We ran r2SCAN+D3(BJ) on SnHfSe4 [P-3m1] (periodic 1/1 multilayer) and found that its κ_lat ⊥ c at room temperature is 10.30 W/m-K.

Measurements on ZnO (P63mc) find a thermal conductivity of 60 W/(m K) (wurtzite, in the basal plane). When wurtzite ZnO [P63mc] is calculated with DFT (r2SCAN) (remark: doubtful: two programs disagree under PBEsol), the κ_lat ⊥ c at room temperature is 47.60 W/m-K.

In the lab, unstrained LaAlO3 (R-3c) shows a thermal conductivity of 9 W/(m K) (295 K) and a thermal conductivity of 11.5 W/(m K) (295 K, dc heated bar). We ran DFT (r2SCAN) on rhombohedral LaAlO3 [R-3c] (+0.8% biaxial strain in the (10-10) plane) (remark: doubtful: a label or description may not fit the structure that was computed) and found that its κ_lat ⊥ c at room temperature is 9.979 W/m-K and its lattice contribution to the c-axis thermal conductivity at room temperature is 9.759 W/m-K.

As measured, Se (P3121) has a thermal conductivity of 1.37 W/(m K) (gray (trigonal), in the basal plane, 273 K). We ran r2SCAN+D3(BJ) on trigonal selenium (remark: doubtful: two programs disagree under rev-vdW-DF2) and found that its κ_lat ⊥ c at room temperature is 0.806 W/m-K.

When Hg2ZnSeTe2 [P3m1] is calculated with DFT-PBEsol (remark: doubtful: two programs disagree under PBEsol), the κ_lat ⊥ c at room temperature is 1.554 W/m-K.